First-principles data

Within HSE06, Ba2Ce(O2)4 [I-42m, No. 121] is found to have a computed E_gap of 3.9 eV.
Within r2SCAN, perovskite PrScO3 (remark: 4f levels left out) is found to have a computed E_gap of 4.9 eV. As measured, it has a band gap of 4.74 eV.
Within r2SCAN, BaIr2 [P4_132, No. 213] is found to have a computed E_gap of 0.0 eV.
Within HSE06, LiW4Si9P15 [P-3m1, No. 164] is found to have a computed E_gap of 1.1 eV.
Within HSE06, Be5TiN4 [P6_3/mmc, No. 194] is found to have a computed E_gap of 1.2 eV.
Within HSE06+D3, ZnBeS2 [I-42d, No. 122] is found to have a computed E_gap of 4.0 eV.
Within r2SCAN, Ga16BiAs15 [I-43m, No. 217] is found to have a computed E_gap of 0.7 eV.
CuGaSi2O6 [C2/c, No. 15] was studied in HSE06, where its computed E_gap equals 3.9 eV.
ZnBeSnGeN4 [Pc, No. 7] was studied in r2SCAN, where its computed E_gap equals 2.0 eV.
TlReO4 [Pbcn, No. 60] was studied in HSE06, where its computed E_gap equals 3.9 eV.
Within r2SCAN, LaAgSb2 [P4/nmm, No. 129] is found to have a computed E_gap of 0.0 eV. Measurements on LaAgSb2 (P4/nmm) find a band gap of 0 eV (a metal, no gap).
Within r2SCAN, La15Pt44B16 [P4, No. 75] is found to have a computed E_gap of 0.0 eV.